DFT results

We ran r²SCAN on V3Cr2Pd (P4/mmm) and found that its average volume per atom is 13.4 Å³/atom.
When C12H10FN3O (P21) is calculated with r2SCAN+rVV10, the average volume per atom is 9.5 Å³/atom.
When Y6Mg5Sn (Cmmm, no. 65) is calculated with r²SCAN, the average volume per atom is 27.2 Å³/atom.
We ran r2SCAN+U on Cs3ThU2O9 (P3m1, no. 156) and found that its average volume per atom is 17.5 Å³/atom.
We ran r²SCAN on KNa2AlH6 (R3, no. 146) and found that its average volume per atom is 13.5 Å³/atom.
When (CH3NH3)2AgInBr6 (P-3, no. 147) is calculated with r2SCAN+rVV10, the average volume per atom is 14.7 Å³/atom.
We ran r²SCAN on ScPd8Bi2 (C2/m, no. 12) and found that its average volume per atom is 17.4 Å³/atom.
We ran r²SCAN on LaCe2AcN4 (P2/m, no. 10) and found that its average volume per atom is 17.9 Å³/atom.
When CoNiPd (I4mm, no. 107) is calculated with r²SCAN, the average volume per atom is 12.2 Å³/atom.
In the lab, CuC3NH4I (P-1) shows a volume of 13.11 Å³/atom (293 K, diffraction). When CuC3NH4I (P-1, no. 2) is calculated with r2SCAN+rVV10, the average volume per atom is 12.3 Å³/atom.
When BaCaZr2O6 (P4/mmm, no. 123) is calculated with r²SCAN, the average volume per atom is 14.4 Å³/atom.
We ran r²SCAN on Ir2InB (Imm2, no. 44) and found that its average volume per atom is 14.2 Å³/atom.
When La2IrIn (P4/mmm, no. 123) is calculated with r²SCAN, the average volume per atom is 27.2 Å³/atom.
When CsNiTc2O8 (P-1, no. 2) is calculated with r2SCAN+U, the average volume per atom is 17.7 Å³/atom.
We ran r²SCAN on Li2Sr3Si2 (Pbcm) and found that its average volume per atom is 26.9 Å³/atom.
When Pd6AgSb (P4/mmm, no. 123) is calculated with r²SCAN, the average volume per atom is 15.8 Å³/atom.